Simulation summary

- ZnMnO3 (11-20) surface (No. 161): r2SCAN E_surf 1.41 J/m^2
- V2FeGe (Ama2): r2SCAN shear modulus μ 101 GPa, E-modulus 254 GPa
- La3Pt4Ga7 (112) surface (No. 12): r2SCAN+rVV10 work function 3.77 eV
- BaGdO3 (No. 167): r2SCAN highest magnetic moment on any atom 6.64 μ_B, saturation magnetization 0.84 T, absolute DOS spin polarization at EF 100 %, energy gain of the FM state over the most stable alternative spin configuration 64 meV per magnetic atom
- Sr3Nb2O7 (I4/mmm): r2SCAN shear modulus μ 78 GPa, E-modulus 200 GPa
- TaS3 (tantalum trisulfide) (No. 12): r2SCAN+D4 total magnetic moment per atom 0.00 μB per atom
- RbCuHfS3 (No. 63): r2SCAN ρ_calc 5.23 g/cc, E_compound − E_competing phases -97 meV per atom, cohesive energy of the solid 4.79 eV atom⁻¹
- ZrMoMn (Imma), (100) surface, slab: large: RPBE adsorption energy of OH calculated with the RPBE functional -1.856 eV
- NiGeSb (001) surface (No. 61), spin polarization neglected: r2SCAN E_surf 0.89 J/m^2
- Ge4Se3S (P-1): r2SCAN+D4 average volume per atom 23.3 Å³/atom
- La6As5Te (No. 12): PBEsol average volume per atom 29.2 Å³/atom
- Sr2Mg12Ag7 (P-6): r2SCAN+rVV10 average volume per atom 22.3 Å³/atom
- La2Zr2O7 (Fd-3m), neutral O vacancy, O-rich: r2SCAN formation enthalpy 6.60 eV
- MnGa2F6 (Pnma): r2SCAN ΔEf -2.61 eV atom⁻¹
- CaZn10Al2 (No. 69): r2SCAN shear modulus μ 54 GPa, E-modulus 133 GPa
- Os2NbGa (Fm-3m), (211) surface: r2SCAN E_surf 2.93 J/m^2
- SrZnSnSe4 (Ama2): r2SCAN+rVV10 ρ_calc 4.99 g/cc, E_compound − E_competing phases 12 meV per atom, cohesive energy of the solid 3.65 eV atom⁻¹; vs measured: SrZnSnSe4 (orthorhombic): density 5.009 g/cm³ (X-ray density)
- Y2CuGe3 (No. 69), dilute limit of Cd doping: r2SCAN dilute heat of solution of Cd 0.86 eV, solution enthalpy ΔH_sol of Cd at the solid solubility limit 0.86 eV, Cd solute misfit volume ΔV 10.1 Å³
- Cu2CdSnSeS3 (Cm): r2SCAN+rVV10 ΔEf -0.50 eV atom⁻¹
- Ni3CdN (Pm-3m), (100) surface: r2SCAN CO adsorption energy using the regularized-restored SCAN (r²SCAN) functional -2.03 eV
- sulvanite copper niobium sulfide (No. 215): HSE06+D3 average volume per atom 19.8 Å³/atom; vs measured: volume 20.80 Å³/atom (294 K, diffraction)
- Zr4BN3 (111) surface (No. 63): r2SCAN work function 2.67 eV
- Na2Pd3O4 (No. 71): r2SCAN high-frequency dielectric constant ε∞ (r2SCAN) 7.84
- ScNiB2 (No. 62): r2SCAN shear modulus μ 148 GPa, E-modulus 355 GPa